Simulation summary

Crystal & Space group & Case & Functional & Remark & Highest Γ-point phonon frequency [cm-1] & experimental value \\
\hline
tetragonal LaCo2BGe & I4mm, no. 107 & - & DFT (PBEsol) & without LO-TO splitting & 560 & - \\
hexagonal Hf2GaC (hafnium gallium carbide) & P63/mmc, no. 194 & - & DFT (PBEsol) & without LO-TO splitting & 612 & - \\
In4Al4PAs7 & R3m & - & PET-MAD-S 1.6 (machine-learned potential) & without LO-TO splitting & 428 & - \\
Ti2SeS & Imma & on the lattice of Zr2SeS & r2SCAN meta-GGA & without LO-TO splitting & 309 & - \\
trigonal InGaBP3 & P3m1, no. 156 & - & DFT (PBEsol) & without LO-TO splitting & 722 & - \\
tetragonal SiS2 & I-42d & +3.38% shear strain between [110] and [001] & DFT (PBEsol) & without LO-TO splitting & 541 & unstrained SiS2 (bulk chain structure of edge-sharing tetrahedra, Ibam): highest zone-centre phonon 630 cm⁻¹ (Raman) \\
CdHfF6 & Fm-3m & - & r2SCAN+D3(BJ) & without LO-TO splitting & 662 & - \\
IrPdCuGa & F-43m & - & DFT (PBEsol) & without LO-TO splitting & 217 & - \\
tetragonal SnGeSeTe & P4mm, no. 99 & - & DFT (PBEsol) & without LO-TO splitting & 171 & - \\
tetragonal CaCu2SiS4 & I-42m, no. 121 & [100] axis strained uniaxially by +0.8% & HSE06 hybrid DFT & without LO-TO splitting & 524 & - \\
trigonal TaNb2TiN4 (tantalum niobium titanium nitride) & P3m1, no. 156 & - & DFT (PBEsol) & without LO-TO splitting & 632 & - \\
Hf2PtSi2 & Immm & - & DFT (PBEsol) & without LO-TO splitting & 484 & - \\
Ti6PdIn & Pm-3 & - & PET-OMAD-S (machine-learned potential) & without LO-TO splitting & 272 & - \\
orthorhombic K2Li4BiAs (potassium lithium bismuth arsenide) & Pmm2, no. 25 & - & r2SCAN meta-GGA & without LO-TO splitting & 429 & - \\
cubic Ta-Fe-Co-Pb compound TaFeCoPb & F-43m, no. 216 & - & HSE06 hybrid DFT & without LO-TO splitting & 185 & - \\
Sc2TiPt3 & Immm & - & DFT (PBEsol) & without LO-TO splitting & 274 & - \\
tetragonal CaCo2Si2 (calcium cobalt silicide) & I4/mmm, no. 139 & [110] axis strained uniaxially by +2% & HSE06 hybrid DFT & without LO-TO splitting & 398 & - \\
SrBe2P2 & P-3m1 & - & DFT (PBEsol) & without LO-TO splitting & 520 & - \\
cubic Cr-Mn-Ga compound CrMn2Ga & Fm-3m, no. 225 & biaxial ε_∥ = +2.4%, (001) plane & PET-OMat-S (machine-learned potential) & without LO-TO splitting & 259 & - \\
monoclinic Li2HgSnSSe3 & Cm, no. 8 & - & DFT (PBEsol) & without LO-TO splitting & 388 & - \\
tetragonal Cs2SrF4 (cesium strontium fluoride) & I4/mmm, no. 139 & biaxial ε_∥ = -1%, (001) plane & HISS+SOC & without LO-TO splitting & 388 & - \\
orthorhombic YGaAl2N4 (yttrium gallium aluminum nitride) & Pmm2, no. 25 & - & DFT (PBEsol) & without LO-TO splitting & 699 & - \\
orthorhombic HgMg3STe3 & Amm2, no. 38 & - & r2SCAN meta-GGA & without LO-TO splitting & 322 & - \\
AlSb & F-43m & +0.75% shear strain between [110] and [001] & DFT-LDA & without LO-TO splitting & 317 & unstrained AlSb (F-43m): highest zone-centre phonon 319 cm⁻¹ (infrared reststrahlen reflectivity) \\
NiGa & Cmcm & on the lattice of NbGa & HSE06 hybrid DFT & without LO-TO splitting & 159 & - \\
orthorhombic Al3AsSb2 & Imm2, no. 44 & - & DFT-LDA & without LO-TO splitting & 350 & - \\
monoclinic SrSnSe2 (strontium tin selenide) & Cm, no. 8 & - & PET-OMAD-S (machine-learned potential) & without LO-TO splitting & 160 & - \\
tetragonal Sr-Pd compound Sr2Pd & I4/mmm, no. 139 & - & DFT (PBEsol) & without LO-TO splitting & 137 & - \\
MoIr3 & P63/mmc & +1.5% biaxial strain in the (0001) plane & DFT (PBEsol) & without LO-TO splitting & 225 & - \\
GdInO3 & R-3c & - & HSE06 hybrid DFT & without LO-TO splitting & 656 & GdInO3 (P63cm): highest zone-centre phonon 607 cm⁻¹ (powder, Raman scattering) \\
AlB2N3 & Imm2 & -1.5% uniaxial strain along [010] & r2SCAN meta-GGA & without LO-TO splitting & 966 & - \\
monoclinic V-Rh compound VRh & P2/m, no. 10 & biaxial ε_∥ = +1%, (001) plane & HSE06 hybrid DFT & without LO-TO splitting & 302 & - \\